Formula & Symmetry & System & Theory & Result & lab value \\
\hline
trigonal AuCuSn₂ & P3̄m1 & (0001) in-plane biaxial strain of +3% & DFT (PBEsol) & lattice constant a 4.352 Å; lattice constant c 15.56 Å; density 9.721 g/cm³; mean distance to the nearest neighbour 2.671 Å; shortest distance from Au to its first shell of neighbours 2.575 Å; longest distance from Au to its first shell of neighbours 2.879 Å & - \\
rhombohedral Ca₄CrRe₂O₁₂ & R3̄m & - & PBE+U & lattice constant a 5.458 Å; lattice constant c 26.55 Å & - \\
trigonal SnSi₅Ge₆ & P3m1 & (0001) in-plane biaxial strain of +1.5% & DFT (PBEsol) & lattice constant a 4.022 Å; lattice constant c 19.59 Å; density 4.205 g/cm³; mean distance to the nearest neighbour 2.429 Å; shortest distance from Sn to its first shell of neighbours 2.554 Å; longest distance from Sn to its first shell of neighbours 2.640 Å & - \\
Ba2CaWS6 & I4/m & - & DFT (PBEsol) & lattice constant a 6.888 Å; lattice constant c 10.26 Å; density 4.716 g/cm³; mean distance to the nearest neighbour 2.555 Å; shortest distance from Ba to its first shell of neighbours 3.146 Å; longest distance from Ba to its first shell of neighbours 3.448 Å & - \\
orthorhombic W₄Mo₃ & Fmm2 & -1% [010] uniaxial strain & DFT (PBEsol) & lattice constant a 3.152 Å; lattice constant b 4.404 Å; lattice constant c 31.29 Å; density 15.65 g/cm³; mean distance to the nearest neighbour 2.708 Å; shortest distance from W to its first shell of neighbours 2.708 Å & - \\
hexagonal Ti₆BSi₂ & P6̄2m & (0001) in-plane biaxial strain of +3% & DFT (PBE) & lattice constant a 6.992 Å; lattice constant c 3.236 Å; density 4.294 g/cm³; mean distance to the nearest neighbour 2.523 Å; shortest distance from B to its first shell of neighbours 2.325 Å; longest distance from B to its first shell of neighbours 2.325 Å & unstrained Ti6BSi2 (P-62m): a = 6.803, c = 3.337 Å (polycrystal, 295 K, X-ray diffraction) \\
monoclinic HZO & Pc & (001) in-plane biaxial strain of -1.5% & r2SCAN meta-GGA & lattice constant a 4.968 Å; lattice constant b 5.174 Å; lattice constant c 5.118 Å; density 8.425 g/cm³; mean distance to the nearest neighbour 2.050 Å; shortest distance from O to its first shell of neighbours 2.011 Å & - \\
Zr6TaNi6B8 & P6/m & - & DFT (PBE) & lattice constant a 9.275 Å; lattice constant c 3.353 Å & - \\
orthorhombic CdZnSeTe & Pmm2 & - & PBE+D3(BJ) & lattice constant a 4.391 Å; lattice constant b 4.436 Å; lattice constant c 5.238 Å; density 6.255 g/cm³; mean distance to the nearest neighbour 2.691 Å & - \\
KMgNiF6 & Imma & - & PBE+U & lattice constant a 7.146 Å; lattice constant b 7.352 Å; lattice constant c 10.20 Å & - \\
monoclinic Mn₂VPO₇ & Cm & - & PBE+U & lattice constant a 6.598 Å; lattice constant b 8.811 Å; lattice constant c 4.868 Å; β of the conventional cell 102.6 ° & - \\
cubic sodium tantalum oxide & - & - & DFT-LDA & lattice constant a 3.915 Å; density 6.973 g/cm³; mean distance to the nearest neighbour 2.120 Å & a = 3.881 Å (perovskite); NaTaO3 (Pnma): density = 7.127 g/cm³ (single crystal) \\
trigonal RuNi₂Si₆ & P3̄m1 & - & DFT (PBEsol) & lattice constant a 3.853 Å; lattice constant c 9.523 Å; density 5.249 g/cm³; mean distance to the nearest neighbour 2.346 Å & - \\
CuVSSe & Pmm2 & +0.5% biaxial strain in the (001) plane & DFT (PBEsol) & lattice constant a 3.875 Å; lattice constant b 3.882 Å; lattice constant c 5.208 Å; density 4.780 g/cm³; mean distance to the nearest neighbour 2.294 Å; shortest distance from Se to its first shell of neighbours 2.412 Å & - \\
trigonal B₄N₃P & P3m1 & - & PBE+D3(BJ) & lattice constant a 2.546 Å; mean distance to the nearest neighbour 1.577 Å & - \\
monoclinic InCuO & P2/c & - & DFT (PBEsol) & lattice constant a 4.733 Å; lattice constant b 6.709 Å; lattice constant c 6.560 Å; density 6.366 g/cm³; mean distance to the nearest neighbour 1.975 Å; β of the conventional cell 103.2 ° & - \\